First-principles data

We ran r2SCAN+rVV10 on LaGdI$_6$ (No. 146) and found that its V/N is 45.1 Å^3/atom.

When V$_2$MoO$_6$ (No. 136) is calculated with r2SCAN, the V/N is 10.3 Å^3/atom.

We ran r2SCAN on terbium hydroxide (Tb(OH)$_3$) (No. 176) and found that its V/N is 12.7 Å^3/atom.

We ran r2SCAN on K$_2$PdC$_2$ (No. 164) and found that its V/N is 23.8 Å^3/atom.

We ran r2SCAN on Li$_4$Al$_3$H$_{13}$ (No. 217) and found that its V/N is 11.8 Å^3/atom.

We ran r2SCAN on UPtGe (P63/mmc) and found that its V/N is 20.6 Å^3/atom. Experimentally, UPtGe (Imm2) has a volume of 19.36 Å³/atom (diffraction).

We ran r2SCAN on Na8Cd3S7 (R3) and found that its V/N is 24.3 Å^3/atom.

When NbBr$_2$Cl$_2$ (No. 71) is calculated with r2SCAN+D4, the V/N is 27.4 Å^3/atom.

When Au2AsS2 (C2/m) is calculated with r2SCAN+rVV10, the V/N is 22.7 Å^3/atom.

When Cs$_2$Hg$_2$MnS$_4$ (No. 82) is calculated with PBE, the V/N is 37.6 Å^3/atom.

We ran r2SCAN on Suzuki-type Li$_6$FeCl$_8$ and found that its V/N is 17.9 Å^3/atom.

We ran r2SCAN on Hf2NiPt (Amm2) and found that its V/N is 17.4 Å^3/atom.